First-principles data

## trigonal Ca₂PbS₃ (P3̄m1, no. 164)
r2SCAN meta-GGA results
r2SCAN electronic dielectric constant: 6.02

## rhombohedral As₄S₃ (R3m, no. 160)
r2SCAN meta-GGA results
r2SCAN electronic dielectric constant: 5.76

## cubic Be₄B₆O₁₂Se (I4̄3m, no. 217)
r2SCAN meta-GGA results
r2SCAN electronic dielectric constant: 3.13

## tetragonal CsBa₂SiO₄F (I4/mcm, no. 140)
r2SCAN meta-GGA results
r2SCAN electronic dielectric constant: 3.15

## rhombohedral Co₂Sn₃Te₃ (R3̄, no. 148)
r2SCAN meta-GGA results
r2SCAN electronic dielectric constant: 25.02

## orthorhombic MgSiAs₂ (Pna2₁, no. 33)
r2SCAN meta-GGA results
r2SCAN electronic dielectric constant: 8.60

## monoclinic YIn₁₁N₁₂ (Cm, no. 8)
r2SCAN meta-GGA results
r2SCAN electronic dielectric constant: 8.08

## cristobalite-type BPO₄
r2SCAN meta-GGA results
r2SCAN electronic dielectric constant: 2.53
observed: electronic permittivity 2.7 (tetragonal I-4, single crystal, in the basal plane, 300 K, FTIR reflectivity)

## Zn2GeON2 (I-4m2)
r2SCAN meta-GGA results
r2SCAN electronic dielectric constant: 5.27

## monoclinic Hg₂Ga₄GeSiP₈ (Pm, no. 6)
r2SCAN meta-GGA results
r2SCAN electronic dielectric constant: 10.66

## TiGeF6 (Cc)
r2SCAN meta-GGA results
r2SCAN electronic dielectric constant: 2.59

## triclinic CaGeP₂S₆ (P1, no. 1)
r2SCAN meta-GGA results
r2SCAN electronic dielectric constant: 5.29

## monoclinic ZrSnO₄ (P2/c, no. 13)
r2SCAN meta-GGA results
r2SCAN electronic dielectric constant: 4.38

## wurtzite AlAs
r2SCAN meta-GGA results
r2SCAN electronic dielectric constant: 8.18
observed: AlAs (zinc-blende, F-43m): electronic permittivity 8.2

## tetragonal Li₃Mg₂ZnAs₃ (I4̄m2, no. 119)
r2SCAN meta-GGA results
r2SCAN electronic dielectric constant: 8.47

## tetragonal CuBe₂GaSe₄ (I4̄, no. 82)
r2SCAN meta-GGA results
r2SCAN electronic dielectric constant: 6.89

## tetragonal LiBe₂AlS₄ (I4̄, no. 82)
r2SCAN meta-GGA results
r2SCAN electronic dielectric constant: 4.54

## trigonal SeS (P3₂21, no. 154)
r2SCAN meta-GGA results
r2SCAN electronic dielectric constant: 6.74

## orthorhombic ScBO₃ (Cmcm, no. 63)
r2SCAN meta-GGA results
r2SCAN electronic dielectric constant: 3.55

## orthorhombic GaHf₂SbO₈ (Immm, no. 71)
r2SCAN meta-GGA results
r2SCAN electronic dielectric constant: 4.19

## Be2Si2C3 (P42/nmc)
r2SCAN meta-GGA results
r2SCAN electronic dielectric constant: 6.76

## monoclinic Li₂MgNb₄O₈ (P2/m, no. 10)
r2SCAN meta-GGA results
r2SCAN electronic dielectric constant: 8.18

## monoclinic HfSnO₄ (Pc, no. 7)
r2SCAN meta-GGA results
r2SCAN electronic dielectric constant: 4.39

## orthorhombic KNaTeS₂ (Cmc2₁, no. 36)
r2SCAN meta-GGA results
r2SCAN electronic dielectric constant: 6.51